When GeBi2Sb2Te7 in P-3m1 is calculated with rev-vdW-DF2 (remark: doubtful: the gap is so narrow that the bands may be inverted), the hole mass (harmonic mean over directions) is 0.064 m_e.

We ran TPSS on bcc Cr and found that its volume is 11 Å³/atom. As measured, it has a volume of 11.99 Å³/atom (diffraction).

We ran LDA on polar orthorhombic HfO2 in Pca2_1, orthorhombic (biaxially strained by +1.5% in the (001) plane) and found that its calculated smallest direct gap is 4.575 eV. Experimentally, unstrained HfO2 (monoclinic, P21/c) has a smallest direct gap of 5.61 eV (powder, 300 K, diffuse reflectance).

When CsCl-type LaMg is calculated with PBE, the volume is 31 Å³/atom. In the lab, it shows a volume of 31.29 Å³/atom (diffraction).

When HfN in P6_3/mmc, hexagonal is calculated with r²SCAN, the lowest optical phonon at the zone centre (negative if imaginary) is 141.2 cm⁻¹.

We ran PBE on CdSeTeZn in P3m1, trigonal and found that its calculated smallest direct gap is 0.623 eV.

We ran PET-OMAD-S (machine-learned potential) on AlAs2Ga2P in Imm2, orthorhombic and found that its formation energy is -0.4 eV/atom.

When CuS3Sc2Se in P-6m2, hexagonal (uniaxial [11-20] strain of -0.75%) is calculated with PBE+D3(BJ), the calculated band gap is 0.0 eV.

We ran rigid-ion Morse (force field) on MgO2Zn in P4/mmm, tetragonal (biaxially strained by -1.5% in the (001) plane) and found that its volume is 9 Å³/atom.

When MnGa2SiO6 in P-6m2 is calculated with PBEsol, the volume is 10 Å³/atom.

When CdS2SeZn2 in P3m1, trigonal (biaxially strained by -2.4% in the (0001) plane) is calculated with PBE+D3(BJ), the calculated band gap is 0.8 eV.

When Ag2Se in Cmce is calculated with MACE-MPA-0 (machine-learned potential), the volume is 21 Å³/atom. Measurements on Ag2Se (P212121) find a volume of 19.86 Å³/atom (290 K, diffraction).

When BaAu4Bi2 in R-3m (+2% biaxial strain in the (0001) plane, other dimensions held) is calculated with PET-MAD-S 1.6 (machine-learned potential), the energy relative to the unstrained cell is 7.016 meV/atom and the mean in-plane stress, positive in tension is 2.069 GPa.

When Ga3InSe4 in P3m1, trigonal is calculated with r²SCAN (remark: doubtful: it includes the strain energy of another functional's geometry), the formation energy is -0.7 eV/atom.

We ran WC on HgY in Pm-3m, cubic and found that its mean Fermi velocity is 3.327 10⁵ m/s.

When Si2VZr in Pmmm, orthorhombic (same cell size and shape as ZrHfSi2) is calculated with vdW-DF-cx, the density of states within about 0.2 eV of the Fermi level is 0.816 states/eV per atom and the mean Fermi velocity is 3.527 10⁵ m/s.

We ran PBEsol on LiS2Sb in P4/mmm, tetragonal and found that its volume is 19 Å³/atom.

When AlN7Sc4Y2 in Imm2, orthorhombic (uniaxial [100] strain of +2%) is calculated with PET-OMAD-S (machine-learned potential), the energy relative to the unstrained cell is 5.004 meV/atom and the uniaxial stress, positive in tension is 6.733 GPa.

We ran SevenNet-l3i5 (machine-learned potential) on CCr2N in P-6m2, hexagonal (uniaxial [0001] strain of -3%) and found that its energy relative to the unstrained cell is 12.57 meV/atom and its uniaxial stress, positive in tension is -13.96 GPa.

When In2PN in P-4m2 is calculated with r²SCAN, the lowest optical phonon at the zone centre (negative if imaginary) is 89.80 cm⁻¹.

We ran LDA on SiSn in Pmma, orthorhombic (-3% strain along the [010] axis, no transverse cell relaxation) and found that its mean distance to the nearest neighbour is 2.471 Å, its shortest distance from Si to its first shell of neighbours is 2.402 Å and its longest distance from Si to its first shell of neighbours is 2.540 Å.

We ran HSEsol on FeLa2O4 in Fmmm, orthorhombic (remark: not the ground state) and found that its largest spin moment on one atom is 3.540 μB.

We ran PET-MAD-S 1.6 (machine-learned potential) on CsCl-type RuSi and found that its volume is 12 Å³/atom.

When AgPd2Sn in R3m, rhombohedral is calculated with PBEsol, the density of states within about 0.2 eV of the Fermi level is 0.347 states/eV per atom.